Computed values

[PET-MAD-S 1.6 (machine-learned potential)] rock salt HfN, on the lattice of ScN: Voigt–Reuss–Hill shear modulus = 139.3 GPa, Hill-averaged Young's modulus = 357.1 GPa, elastic constant C11 = 626.6 GPa, elastic constant C12 = 95.25 GPa, elastic constant C44 = 87.66 GPa, Poisson's ratio (Voigt–Reuss–Hill average) = 0.281; vs expt.: unstrained HfN (Fm-3m): Young's modulus 420 GPa (ceramic, 298 K, stoichiometric, porosity unknown), C12 119 GPa (295 K, neutron scattering); unstrained HfN (cubic, Fm-3m): shear modulus 202 GPa, Poisson's ratio 0.25; unstrained HfN (rock salt, Fm-3m): C11 679 GPa, C44 150 GPa
[rigid-ion Morse (force field)] ordered Ge₀.₅Si₀.₅O₂ (space group P2₁/c), +1% uniaxial strain along [001]: total energy per atom referenced to zero strain = 0.963 meV/atom, uniaxial normal stress (compression negative) = 3.542 GPa
[PBE] Fe₄SrZr (space group F4̄3m), at 16 GPa (remark: doubtful): total density of states (TDOS) at E_F = 0.987 states/eV per atom, spin polarization P close to the Fermi level = -6.71 %
[PBEsol] rock salt AgCl: hole effective mass (harmonic mean over directions) = 0.632 m₀
[PBEsol] ordered Sn₀.₅Si₀.₅O₂ (space group Cmmm), +1.2% biaxial strain in the (010) plane (remark: without LO-TO splitting): top zone-centre optical mode = 806 cm^-1
[LDA] AgCu₃Ni₂Sn₂ (space group Amm2), -3% biaxial strain in the (010) plane: electronic DOS in a window of about ±0.2 eV centered on the Fermi energy = 0.446 states/eV per atom
[PBEsol] AgAuSSe (space group R3m): computed band gap = 0.00 eV
[rev-vdW-DF2] AlGa₂In₃N₆ (space group Cm), at 8 GPa: mean atomic volume = 13.0 Å³ per atom
[PET-OMat-S+D3(BJ) (machine-learned potential)] ordered AlSe₀.₆₂₅S₀.₃₇₅ (space group Pm), +2.4% biaxial strain in the (001) plane: total energy per atom referenced to zero strain = 9.408 meV/atom, average in-plane stress (tensile positive) = 2.577 GPa
[vdW-DF-cx] BaPd2P2 (space group P4/mmm) (remark: doubtful: it includes the strain energy of another functional's geometry): formation energy from the elements = -0.85 eV atom⁻¹
[r2SCAN] cubic perovskite CaHfO₃: electron effective mass m* = 0.52 m₀
[PW91] AgBiClP (space group Pmn2₁): mean atomic volume = 25.0 Å³ per atom